DFT results

Crystal, Space group, System, Method, Remark, Result, measured
Ga3O4, P63mc, -, r²SCAN, -, atomic volume 12 A^3/atom, -
rhombohedral Sn3Zr9C8(0001), "R-3m, No. 166", -, r²SCAN, -, "E_ad (intact H2O, r2SCAN) -0.27 eV", -
wurtzite-stannite CZGeS, -, -, HSE06, -, net magnetic moment μ 0.0 Bohr magnetons per atom, -
monoclinic Sn3Cu3Ir4Zr4Sc3Sb4(30-1), "C2, No. 5", -, r²SCAN, -, surface energy γ 1.6 J/m², -
CrSiTeO8, C2221, -, r²SCAN, -, B_0 23 GPa, -
Mg2Pd4InSn, R-3m, -, r²SCAN, -, net magnetic moment μ 0.0 Bohr magnetons per atom, -
orthorhombic Cu4Ac3Si4, "Immm, No. 71", -, r²SCAN, -, G 53 GPa; Young's modulus of elasticity 133 GPa, -
triclinic Sn15MoGe31Si16N, "P1, No. 1", -, r²SCAN, -, atomic volume 24 A^3/atom, -
hexagonal ditantalum pentoxide (Ta2O5), "P6/mmm, No. 191", -, HSE06, -, atomic volume 21 A^3/atom, Ta2O5 (Pmmm): volume = 12.73 Å³/atom (diffraction)
alpha-copper indium selenide, -, -, HSE06, -, computed direct band gap 0.78 eV; computed band-gap energy (incl. SOC) 0.69 eV, "band gap = 1.04 eV (chalcopyrite, single crystal, 300 K, spectroscopic ellipsometry), band gap = 1.03 eV"
Sr2Al2Ge2Te, R-3m, -, r²SCAN, -, net magnetic moment μ 0.0 Bohr magnetons per atom, -
monoclinic barium iridium trioxide, "C2/m, No. 12", -, r²SCAN, -, elongation of the equilibrium morphology 1.33; equilibrium morphology flatness 1.01; fractional area of the dominant set of symmetry-equivalent faces on the Wulff polyhedron 34 %; mean specific surface energy of the Wulff polyhedron 0.85 J/m²; formation energy of a 5-nanometer particle -1.714 eV atom⁻¹; sphericity Ψ of the equilibrium particle shape 0.89, -
trigonal Ti2PSe2, "P-3m1, No. 164", -, r²SCAN, -, E_f -1.3 eV atom⁻¹, -
monoclinic Sc8Rb3S12, "C2/m, No. 12", -, r²SCAN, -, net magnetic moment μ 0.0 Bohr magnetons per atom, -
InNbN2, P63/mmc, -, HSEsol, -, net magnetic moment μ 0.0 Bohr magnetons per atom, -
monoclinic AlBeZnPN4, "Pc, No. 7", -, r²SCAN, -, B_0 213 GPa, -
monoclinic CuAcTeSe, "P2_1/c, No. 14", -, r2SCAN+rVV10, -, E_f -1.4 eV atom⁻¹, -
trigonal Ti6Al4Na2RbN13, "P3m1, No. 156", -, r2SCAN+rVV10, -, D_calc 4.15 g/cm³; ΔE vs. competing phases 36 meV atom⁻¹; crystal binding energy relative to isolated atoms 5.76 eV atom⁻¹; N(E_F) 0.08 per eV per atom, -
Hf6Hg4C5, P-3m1, -, PBEsol, -, net magnetic moment μ 0.0 Bohr magnetons per atom, -
orthorhombic Sc30FeGdTe16Se32, "Pmm2, No. 25", -, r2SCAN+rVV10, the magnetic order is undecided, largest atom-resolved magnetic moment 7.00 Bohr magnetons; saturation magnetization 0.07 T; min(E_non-FM) − E_FM 0.0 meV per magnetic atom, -
orthorhombic NaB3CN2, "Cmcm, No. 63", -, HSE06, -, computed bandgap 1.7 eV, -
Ca3CdF8, Pm-3m, -, HSE06, -, computed bandgap 7.3 eV, -
orthorhombic Zr4CAs(130), "Cmc2_1, No. 36", -, r²SCAN, -, surface energy γ 1.5 J/m², -
triclinic Bi7NdLa7IO32, "P1, No. 1", -, r²SCAN, -, atomic volume 15 A^3/atom, -
CrSi11O25, P2, "(111) surface, no spin", r²SCAN, may be polar, surface energy γ 1.6 J/m², -
Gd6O(CO3)6(OH)4, P3, -, r²SCAN, -, D_calc 5.67 g/cm³; ΔE vs. competing phases 27 meV atom⁻¹; crystal binding energy relative to isolated atoms 6.07 eV atom⁻¹, -
monoclinic Be2Ge2As3P, "C2, No. 5", -, "the study of doping limits (r2SCAN, against HSE06's band edges)", -, n-type Fermi-level pinning position below the conduction band edge 0.11 eV; E_pin(p-type) − E_VBM -0.33 eV; lesser of the p-type doping limit above E_V and the n-type doping limit below E_C -0.33 eV, -
orthorhombic SnIn2Ir2(001), "Pcca, No. 54", -, r²SCAN, perhaps lowered by a distortion, surface energy γ 1.6 J/m², -
Ti8CrB18, P6/mmm, -, r²SCAN, -, computed bandgap 0.0 eV, -
trigonal Ir3O(0001), "P-3, No. 147", slab: large, r²SCAN, -, ΔE_H* (r2SCAN) -0.32 eV; r²SCAN adsorption energy of CH3 0.65 eV; E_ads(H) − E_ads(CH3) (r²SCAN) -0.97 eV, -
tetragonal LiCsTe(001), "P4/nmm, No. 129", -, r2SCAN+rVV10, -, ionisation potential from a semi-local functional 2.61 eV; electron affinity (semilocal DFT) 0.07 eV, -
monoclinic SrBa2As2, "P2_1/c, No. 14", -, r2SCAN+rVV10, -, net magnetic moment μ 0.0 Bohr magnetons per atom, -